Compound, Symmetry, Case, Theory, Remark, Result, measured
GeHfSiV, "Pmm2, No. 25", -, MS2, -, D(E) averaged from about 0.4 eV below to about 0.4 eV above EF 0.724 states/eV per atom, -
AlInN6Y4, "Pmmm, No. 47", 1/1 superlattice, PBE, -, formation energy from the elements -1.16 eV atom⁻¹, -
AsNbPTa, "Cm, No. 8", 1/1 superlattice, PBE, -, formation energy from the elements -0.80 eV atom⁻¹, -
AsGa2P, "Cm, No. 8", -, PBE, doubtful: it includes the strain energy of another functional's geometry, formation energy from the elements -0.36 eV atom⁻¹, -
GeS3SeSn, "P3m1, No. 156", 2/2 superlattice, PBE+D3(BJ), -, mass per unit volume 4.677 g/cm³; avg. NN distance rNN 2.534 Å; a-axis length 3.586 Å; unit-cell parameter c 23.37 Å; average distance from Sn to its 6 nearest neighbors 2.588 Å; average distance from Ge to its 6 nearest neighbors 2.495 Å, -
IrMo4Nb2Pt, "Pm, No. 6", -, PW91, -, D(E) averaged from about 0.4 eV below to about 0.4 eV above EF 1.068 states/eV per atom, -
Ni2PtSi, "Pmm2, No. 25", -, PW91, "doubtful: the average over energy may be far from the value at the Fermi level itself, and can even change the other way", D(E) averaged from about 0.4 eV below to about 0.4 eV above EF 0.750 states/eV per atom, -
AlGaN6Y4, "P-3m1, No. 164", 1/1 superlattice, PBE, -, V/N 12.9 Å^3/atom, -
Mo3Nb2W3, "R-3m, No. 166", 1/1 superlattice, r2SCAN, -, V/N 16.3 Å^3/atom, -
Si2TiZr, "P2_1/m, No. 11", 2/2 superlattice, PBEsol, "doubtful: the average over energy may be far from the value at the Fermi level itself, and can even change the other way", D(E) averaged from about 0.4 eV below to about 0.4 eV above EF 0.371 states/eV per atom, -
ZnSnSe2, Pm, -, SevenNet-l3i5 (machine-learned potential), -, formation energy from the elements -0.47 eV atom⁻¹, -
SeTe2Y2, -, "2D slab, parallel bilayer, Te-on-Y stacking", HSE06, -, computed minimum direct band gap 1.936 eV, -
AlFe2W, "Fm-3m, No. 225", -, PET-OMat-S (machine-learned potential), -, V/N 12.5 Å^3/atom, -
Ge4SSeTe2, "Pm, No. 6", -, rev-vdW-DF2, -, V/N 25.2 Å^3/atom, -
Co2MnNiY2, "Pmma, No. 51", 1/1 superlattice, MACE-MPA-0 (machine-learned potential), -, compression modulus 100 GPa, -
In2SSe, -, "2D slab, parallel bilayer, Se-on-S stacking", r2SCAN+rVV10, doubtful, E_vac − E_CBM 4.68 eV, -
half-Heusler titanium nickel stannide, -, -, PET-OMat-S (machine-learned potential), -, V/N 17.5 Å^3/atom, volume = 17.47 Å³/atom (diffraction)
Se2Sr, "I4/mmm, No. 139", -, r2SCAN, -, formation energy from the elements -1.46 eV atom⁻¹, -
SiTe2, -, "sheet, two layers, turned 180°, Te over Si", PBE+D3(BJ), -, workfunction 4.70 eV, -
Pb2CSi, R3m, -, PBEsol, -, D(E) averaged from about 0.4 eV below to about 0.4 eV above EF 0.232 states/eV per atom, -
NbSe2Te2W, "P3m1, No. 156", -, r2SCAN+rVV10, doubtful: it includes the strain energy of another functional's geometry, formation energy from the elements -0.49 eV atom⁻¹, -
AlAsGaP, "P-4m2, No. 115", 2/2 superlattice, PBEsol, -, V/N 21.5 Å^3/atom, -
CNTaV, "Pmn2_1, No. 31", 1/1 superlattice, revTPSS, doubtful: it includes the strain energy of another functional's geometry, formation energy from the elements -0.73 eV atom⁻¹, -
AlAs2Ga2InN2, "Pmm2, No. 25", 2/2 superlattice, SCAN, -, D(E) averaged from about 0.4 eV below to about 0.4 eV above EF 0.118 states/eV per atom, -